Simulation summary

When ZnMg2O3 (P-3m1, no. 164) ((0001)-plane biaxial strain: +2.4%) is calculated with DFT-r2SCAN, the strain energy is 12.82 meV/atom and the avg. in-plane stress (+ = tension) is 8.694 GPa.
We ran DFT-r2SCAN on Zr2HfS6 (P-3m1, no. 164) ([1-100], [11-20] shear strain component = +2.25%) and found that its calculated smallest valence-to-conduction band gap at the same k-point is 1.722 eV.
When ordered Mg0.5Hg0.5S (P-4m2, no. 115) is calculated with DFT-PBEsol (remark: doubtful), the average ε_∞ is 6.443 and the zero-frequency electronic refractive index (directional average) is 2.538.
When GaTiLa2O6 (P4/mmm, no. 123) is calculated with DFT-PBEsol, the unit cell dimension a is 3.884 Å, the c is 7.814 Å, the theoretical density is 6.922 g/cm^3 and the avg. NN distance r_NN is 2.097 Å.
We ran DFT-r2SCAN on Al3AuLa (I4mm, no. 107) and found that its density of electronic states g(E) within roughly 0.2 eV on either side of the Fermi level is 0.241 states/eV per atom.
We ran revTPSS on manganese thiochromite (MnCr2S4) (C2/m, no. 12) and found that its maximum site-projected spin moment is 3.857 Bohr magnetons. As measured, MnCr2S4 (Fd-3m) has an ordered moment of 4.7 μB (powder, for Mn, 4.2 K, neutron diffraction).
When ordered Sn0.2Ge0.8S0.2Te0.8 (R3m, no. 160) is calculated with rev-vdW-DF2, the electron band mass is 0.28 m_e.
When RuTiSrBaO6 (P4mm, no. 99) ((110)-plane biaxial strain: -1.5%) is calculated with DFT-PBE, the unit cell dimension a is 3.963 Å, the c is 7.923 Å, the theoretical density is 6.272 g/cm^3, the avg. NN distance r_NN is 2.121 Å, the minimum first-shell distance around O is 1.900 Å and the maximum distance from O to its first-shell neighbors is 2.035 Å.
We ran TPSS on TiWTa2O8 (Pm, no. 6) and found that its calculated band-gap energy is 0.00 eV.
When In3AlN4 (P3m1) is calculated with DFT (LDA) (remark: doubtful: the gap is so narrow that the bands may be inverted), the electron band mass is 0.05 m_e.
We ran DFT-HSE06 on rock-salt cesium bromide (-4.5% biaxial strain in (001), no Poisson relaxation) and found that its calculated smallest valence-to-conduction band gap at the same k-point is 5.608 eV. When unstrained CsBr (Pm-3m) is measured, the band gap is 7.3 eV.
We ran PBE0@PBE on MgSn2O3 (P4/nmm, no. 129) and found that its calculated band-gap energy is 2.43 eV.
We ran DFT-r2SCAN on Ga2B3P5 (Imm2, no. 44) (+2.4% axial strain in the [001] direction) and found that its electron band mass is 0.33 m_e.
We ran DFT-r2SCAN on MgGeO2 (Cm, no. 8) and found that its calculated band-gap energy is 1.65 eV.
We ran DFT-PBEsol on cubic indium(III) phosphide (F-43m, no. 216) (+1% axial strain in the [111] direction) and found that its mean atomic volume is 25.5 Å³/atom. Experimentally, unstrained InP (F-43m) has a volume of 25.27 Å³/atom (diffraction).
We ran PBE+U on Eu2BO3Br (P21/c) and found that its formation energy from the elements is -3.07 eV atom⁻¹.